Bi1 Hf6 Sb1 (space group P6̄m2, hexagonal) / RPBE / formation energy: -0.05 eV per atom
yttrium(III) oxide (space group P4̄2₁c, tetragonal) / TPSS (remark: doubtful) / hole mass (harmonic mean over directions): 2.936 m_e
Al2 As1 Sb1 (space group P4̄m2, tetragonal) / r²SCAN / volume: 26.0 Å³ per atom
Ba1 O6 Pb1 Ti2 (space group Pmm2, orthorhombic) / GGA-PBE / density: 6.353 g/cm³ / mean distance to the nearest neighbour: 2.025 Å / lattice constant a: 3.908 Å / lattice constant b: 7.802 Å / lattice constant c: 4.597 Å / mean distance from the Pb site to its 12 nearest neighbours: 2.921 Å
MgZnO2 (space group P3m1), P3m1 order with 12% unlike pairs / rigid-ion Morse (force field) / energy relative to the P3m1 order with 25% unlike pairs: 0.135 meV/atom
Cu5 In3 O4 (space group Cm, monoclinic), -1% (010) biaxial strain / GGA-PBEsol / energy relative to the unstrained cell: 0.852 meV/atom / mean in-plane stress, positive in tension: -0.772 GPa
ScAlO3 (space group R32), +1.5% uniaxial strain along [0001] / GGA-PBEsol / volume: 10.1 Å³ per atom [experimental value: unstrained ScAlO3 (Pnma): volume = 9.30 Å³/atom (diffraction)]
Sr3HfTi2O9 (space group P-3m1), -3% biaxial strain in the (0001) plane / GGA-PBEsol (remark: without LO-TO splitting) / highest zone-center phonon frequency: 905 cm⁻¹
Hf3ZrC2N2 (space group C2/m) / LDA (VWN) / density of states within about 0.2 eV of the Fermi level: 0.244 states/eV per atom
Al1 La1 Te3 (space group P3m1, trigonal) / PBE+D3(BJ) / volume: 34.7 Å³ per atom
Hf1 N3 Ti1 Zr1 (space group P3m1, trigonal), -1.5% (0001) biaxial strain / GGA-PBEsol / lattice constant a: 3.089 Å / lattice constant c: 7.739 Å / density: 9.337 g/cm³ / mean distance to the nearest neighbour: 2.177 Å / shortest distance from Ti to its first shell of neighbours: 2.122 Å / longest distance from Ti to its first shell of neighbours: 2.163 Å
BN (space group P-6m2) / LDA / volume: 5.7 Å³ per atom [experimental value: BN (F-43m): volume = 5.91 Å³/atom (diffraction)]
Nb1 P2 Ta1 (space group Imm2, orthorhombic), +0.5% (001) biaxial strain / SevenNet-l3i5 (machine-learned potential) / energy relative to the unstrained cell: 0.920 meV/atom / mean in-plane stress, positive in tension: 1.834 GPa
C2 Co6 Ti1 Zn1 (space group P4/mmm, tetragonal) / MACE-MPA-0 (machine-learned potential) / formation energy: -0.14 eV per atom
Pb2 S1 Se2 Sn2 Te1 (space group P4/mmm, tetragonal), +0.75% (100) biaxial strain / r2SCAN+rVV10 / volume: 28.9 Å³ per atom
Hf1 S4 Zr1 (space group P3̄m1, trigonal), +4.5% (0001) biaxial strain / PBE+D3(BJ) / volume: 23.2 Å³ per atom